Simulation summary

GGA-PBEsol gives Na4HgAs2 (R-3m) (on the lattice of Na4HgP2) (remark: doubtful) an ε(0) of 10.0.
r²SCAN gives lanthanum orthotantalate (LaTaO4) (P2/c) a Voigt–Reuss–Hill shear modulus of 63.15 GPa, a polycrystalline Young's modulus (Hill) of 165.7 GPa, a Poisson's ratio from the Hill-averaged bulk and shear moduli of 0.312, a longitudinal wave speed c_L in a polycrystal of 5.477 km/s and a polycrystalline transverse sound velocity of 2.865 km/s.
In experiments on Fe (Fm-3m), the ordered moment is 0.7 μB (fcc, for Fe, metastable fcc phase). r²SCAN gives fcc elemental iron (Fm-3m) (remark: not the ground state) a density of states within about 0.2 eV of the Fermi energy of 0.812 states/eV per atom, a mean magnitude of the group velocity on the Fermi surface of 4.338 10⁵ m/s, a spin polarization near E_F of -68.42 % and a largest atomic spin magnetic moment of 2.846 Bohr magnetons.
GFN1-xTB (tight binding) gives wurtzite GaN (P63mc) (+0.5% uniaxial strain along [11-20]) a frequency of the lowest Γ-point optical mode (negative values denote imaginary frequencies) of 96.89 1/cm.
TPSS gives AlGaNAs (Pmm2) a calculated VBM–CBM gap of 0.00 eV.
GGA-PBEsol gives Al4SnO8 (C2/m) (-1.5% biaxial strain in the (001) plane) a length of lattice vector a of 11.49 angstrom, a b-axis length of 2.963 angstrom, a cell parameter along the c axis of 9.430 angstrom, a D_calc of 4.353 g/cm^3, an average nearest-neighbor distance ⟨d_NN⟩ of 1.818 angstrom and a d_min(Al–first shell) of 1.749 angstrom.
LDA gives AlNi2Mo (Fm-3m) a frequency of the lowest Γ-point optical mode (negative values denote imaginary frequencies) of 143.6 1/cm.
GGA-PBE predicts that SrCuO2 (Cmcm) (-1.5% biaxial strain in the (001) plane) has a mean atomic volume of 14.4 Å^3/atom.
PBE+D3(BJ) predicts that WNbS3Te (Pmm2) (+1.6% uniaxial strain along [001]) has a calculated VBM–CBM gap of 0.00 eV.
GGA-PBE gives Sn2Bi2Au3Pt (P3m1) (at 0.5 GPa) a ΔV/V_0 of -0.624 %.
PET-OMAD-S (machine-learned potential) predicts that W3N8 (Cmmm) has a mean atomic volume of 12.0 Å^3/atom.
GGA-PBEsol gives a nanosheet of InBiSe2Te (+0.5% biaxial strain in its plane) a calculated direct band gap of 1.098 eV.
GW (G0W0@PBE) gives trilithium nitride (Li3N) (P6/mmm) (+3% biaxial strain in the (10-10) plane, other dimensions held) a calculated direct band gap of 1.759 eV.
SCAN gives cubic Laves phase Ru2Th (-1% biaxial strain in the (001) plane) (remark: doubtful: the average over energy may be far from the value at the Fermi level itself, and can even change the other way) a density of states within about 0.2 eV of the Fermi energy of 1.114 states/eV per atom.
LDA predicts that Al4GaP4As (R3m) has a m_h* (harmonic average over directions) of 0.309 m_e.
Measurements on unstrained Mg3B2O6 (Pnnm) find a volume of 9.29 Å³/atom (diffraction). PET-MAD-S 1.6 (machine-learned potential) gives kotoite-type Mg3B2O6 (-0.75% biaxial strain in the (010) plane) a mean atomic volume of 9.2 Å^3/atom.